DFT results

orthorhombic Na3Sr2CaAsSb2 in Amm2; HSE06 hybrid DFT; ρ: 3.778 g/cm3; mean nearest-neighbor separation: 3.116 Å; a-axis length: 4.719 Å; lattice parameter b: 13.84 Å; cell length c: 8.114 Å; mean interatomic distance between strontium and its 11 nearest neighbouring atoms: 3.566 Å
orthorhombic LaAlTa2O8 in Imm2; HSE06 hybrid DFT; ρ: 6.923 g/cm3; mean nearest-neighbor separation: 1.908 Å; a-axis length: 6.372 Å; lattice parameter b: 7.003 Å; cell length c: 7.050 Å; La-site bond length averaged over the 6 nearest neighbours: 2.399 Å
Cd3HgBi4As4 in P3m1; r2SCAN meta-GGA; ρ: 8.616 g/cm3; mean nearest-neighbor separation: 2.862 Å; a-axis length: 8.229 Å; cell length c: 5.499 Å; mean interatomic distance between mercury and its 6 nearest neighbouring atoms: 3.092 Å; mean interatomic distance between cadmium and its 6 nearest neighbouring atoms: 3.057 Å
tetragonal CoCuSn2 in I-4m2; DFT (PBEsol); ρ: 9.087 g/cm3; mean nearest-neighbor separation: 2.739 Å; a-axis length: 3.873 Å; cell length c: 8.768 Å; Sn-site bond length averaged over the 12 nearest neighbours: 2.863 Å
trigonal K2RhO2F in P-3m1; r2SCAN meta-GGA; ρ: 4.624 g/cm3; mean nearest-neighbor separation: 2.327 Å; a-axis length: 3.262 Å; cell length c: 9.041 Å; K-site bond length averaged over the 6 nearest neighbours: 2.602 Å
Sc2Si in I4/mcm; r2SCAN meta-GGA; ρ: 3.201 g/cm3; mean nearest-neighbor separation: 2.811 Å; a-axis length: 6.657 Å; cell length c: 5.526 Å; Sc-site bond length averaged over the 15 nearest neighbours: 3.272 Å
In2Al2PSbAs2 in Pm; HSE06 hybrid DFT; ρ: 4.623 g/cm3; mean nearest-neighbor separation: 2.508 Å; a-axis length: 5.951 Å; lattice parameter b: 4.220 Å; cell length c: 8.383 Å; β (conventional cell): 90.02 degrees
cubic Au in Im-3m; r2SCAN meta-GGA (remark: doubtful); ρ: 18.62 g/cm3 [observed: Au (fc cubic, Fm-3m): density = 19.3 g/cm³ (293 K)]
CdI2-type NiTe2; r2SCAN+rVV10; ρ: 7.671 g/cm3; mean nearest-neighbor separation: 2.574 Å; a-axis length: 3.845 Å; cell length c: 5.307 Å; Te-site bond length averaged over the 3 nearest neighbours: 2.574 Å [observed: density = 7.575 g/cm³ (melonite, X-ray density), a = 3.86, c = 5.3 Å (CdI2 type (C6))]
tetragonal CaTl2GeSe4 in I-42m; HSE06 hybrid DFT; ρ: 5.995 g/cm3; mean nearest-neighbor separation: 2.676 Å; a-axis length: 8.062 Å; cell length c: 7.137 Å; Ge-site bond length averaged over the 4 nearest neighbours: 2.379 Å
WAl in P63/mmc; r2SCAN meta-GGA; ρ: 11.35 g/cm3; mean nearest-neighbor separation: 2.757 Å; a-axis length: 2.832 Å; cell length c: 8.879 Å; W-site bond length averaged over the 12 nearest neighbours: 2.795 Å
orthorhombic AgPdSn in Amm2; r2SCAN meta-GGA; ρ: 9.974 g/cm3; mean nearest-neighbor separation: 2.780 Å; a-axis length: 3.050 Å; lattice parameter b: 4.578 Å; cell length c: 7.940 Å; Pd-site bond length averaged over the 7 nearest neighbours: 2.877 Å
tetragonal LiInS2 in I41/amd; r2SCAN meta-GGA; ρ: 4.083 g/cm3; mean nearest-neighbor separation: 2.572 Å; a-axis length: 5.332 Å; cell length c: 10.64 Å; S-site bond length averaged over the 5 nearest neighbours: 2.643 Å [observed: LiInS2 (Pna21): density = 3.52 g/cm³ (single crystal, as-grown, yellowish)]
orthorhombic TaRh in Pnma; r2SCAN meta-GGA; ρ: 14.80 g/cm3; mean nearest-neighbor separation: 2.650 Å; a-axis length: 5.248 Å; lattice parameter b: 4.442 Å; cell length c: 5.463 Å; Rh-site bond length averaged over the 12 nearest neighbours: 2.822 Å
Hf3NbC2N2 in P4/mmm; r2SCAN meta-GGA; ρ: 12.02 g/cm3; mean nearest-neighbor separation: 2.258 Å; a-axis length: 3.209 Å; cell length c: 9.133 Å; Nb-site bond length averaged over the 6 nearest neighbours: 2.277 Å
Ta2PtAg3 in R-3m; r2SCAN meta-GGA; ρ: 14.21 g/cm3; mean nearest-neighbor separation: 2.751 Å; a-axis length: 5.184 Å; cell length c: 13.26 Å; Ag-site bond length averaged over the 6 nearest neighbours: 2.618 Å
PbSiN2 in I-42d; HSE06 hybrid DFT; ρ: 8.111 g/cm3; mean nearest-neighbor separation: 1.972 Å; a-axis length: 5.389 Å; cell length c: 7.424 Å; Pb-site bond length averaged over the 4 nearest neighbours: 2.654 Å
orthorhombic ordered In0.5Ga0.5P0.5Sb0.5 in P2221; HSE06 hybrid DFT; ρ: 5.153 g/cm3; mean nearest-neighbor separation: 2.531 Å; a-axis length: 6.015 Å; lattice parameter b: 6.035 Å; cell length c: 5.988 Å; mean interatomic distance between antimony and its 4 nearest neighbouring atoms: 2.696 Å
RhPtAl2 in Cmmm; r2SCAN meta-GGA; ρ: 10.57 g/cm3; mean nearest-neighbor separation: 2.626 Å; a-axis length: 5.753 Å; lattice parameter b: 6.510 Å; cell length c: 2.952 Å; shortest interatomic distance involving Rh: 2.626 Å
hexagonal ordered Mg0.5Zn1.5Cu in P6/mmm; r2SCAN meta-GGA; ρ: 6.528 g/cm3; mean nearest-neighbor separation: 2.564 Å; a-axis length: 5.003 Å; cell length c: 4.078 Å; Cu-site bond length averaged over the 6 nearest neighbours: 2.499 Å
rhombohedral SrAl2TiO6 in R-3; r2SCAN meta-GGA; ρ: 3.764 g/cm3; mean nearest-neighbor separation: 1.946 Å; a-axis length: 4.964 Å; cell length c: 17.70 Å; Sr-site bond length averaged over the 6 nearest neighbours: 2.531 Å
Li3BaSr2P3 in R32; r2SCAN meta-GGA; ρ: 3.344 g/cm3; mean nearest-neighbor separation: 2.752 Å; a-axis length: 7.505 Å; cell length c: 13.02 Å; mean interatomic distance between strontium and its 12 nearest neighbouring atoms: 3.309 Å; mean interatomic distance between barium and its 12 nearest neighbouring atoms: 3.317 Å
Ga3AlAsSb2P in Pm; HSE06 hybrid DFT; ρ: 4.849 g/cm3; mean nearest-neighbor separation: 2.466 Å; a-axis length: 5.829 Å; lattice parameter b: 4.143 Å; cell length c: 8.302 Å; β (conventional cell): 90.13 degrees
rhombohedral FrRuF6 in R-3; HSE06 hybrid DFT; ρ: 4.450 g/cm3; mean nearest-neighbor separation: 2.032 Å; a-axis length: 8.216 Å; cell length c: 8.389 Å; Ru-site bond length averaged over the 6 nearest neighbours: 1.856 Å
monoclinic Cu3BiTe4 in C2/m; r2SCAN meta-GGA; ρ: 7.552 g/cm3; mean nearest-neighbor separation: 2.698 Å; a-axis length: 11.16 Å; lattice parameter b: 8.248 Å; cell length c: 4.356 Å; β (conventional cell): 93.64 degrees
double perovskite Ba2MgTeO6; HSE06 hybrid DFT; ρ: 6.497 g/cm3; mean nearest-neighbor separation: 2.135 Å; a-axis length: 8.114 Å; Ba-site bond length averaged over the 12 nearest neighbours: 2.871 Å
monoclinic Ba3MgCd2O6 in C2; HSE06 hybrid DFT; ρ: 5.633 g/cm3; mean nearest-neighbor separation: 2.182 Å; a-axis length: 10.32 Å; lattice parameter b: 6.131 Å; cell length c: 7.054 Å; β (conventional cell): 91.42 degrees
orthorhombic RbBa2TaO5 in Immm; r2SCAN meta-GGA; ρ: 6.442 g/cm3; mean nearest-neighbor separation: 2.276 Å; a-axis length: 4.060 Å; lattice parameter b: 6.530 Å; cell length c: 12.08 Å; Ba-site bond length averaged over the 7 nearest neighbours: 2.719 Å
chalcopyrite CuAlS2; HSE06 hybrid DFT; ρ: 3.437 g/cm3; mean nearest-neighbor separation: 2.280 Å; a-axis length: 5.341 Å; cell length c: 10.48 Å; mean interatomic distance between sulfur and its 4 nearest neighbouring atoms: 2.298 Å [observed: density = 3.45 g/cm³, a = 5.323 Å]
orthorhombic CuSn4 in Ccce; r2SCAN meta-GGA; ρ: 7.461 g/cm3; mean nearest-neighbor separation: 2.775 Å; a-axis length: 6.314 Å; lattice parameter b: 12.01 Å; cell length c: 6.318 Å; mean interatomic distance between copper and its 8 nearest neighbouring atoms: 2.779 Å
orthorhombic InTeS in Cmcm, at 4.5 GPa; DFT (PBEsol); ρ: 6.434 g/cm3; volumetric strain: -7.915 %
orthorhombic Hf5SnSe12 in F222; DFT (PBEsol); ρ: 7.190 g/cm3; mean nearest-neighbor separation: 2.652 Å; a-axis length: 7.531 Å; lattice parameter b: 10.73 Å; cell length c: 22.39 Å; mean interatomic distance between tin and its 4 nearest neighbouring atoms: 2.705 Å